Calculated properties

Compound, Space group, Case, measured, Theory, Remark, Result
SnHgSe2, "I-42d, No. 122", -, -, DFT (PBEsol), -, formation enthalpy -0.13 eV/atom
D022 VPt3, I4/mmm, -2.4% biaxial strain in the (001) plane, "unstrained VPt3 (I4/mmm): saturation moment per atom 0.025 μB (4.2 K, high-field magnetization to 150 kOe)", DFT (r2SCAN), -, net magnetization 0.25 μB per atom
SrAuS2, "C2/m, No. 12", -, -, hybrid DFT (HSE06), -, computed lowest direct bandgap 1.889 eV
Y2Cr2B3, "C2/m, No. 12", -, -, PET-OMat-S (machine-learned potential), without LO-TO splitting, highest optical phonon frequency at Γ 741 cm⁻¹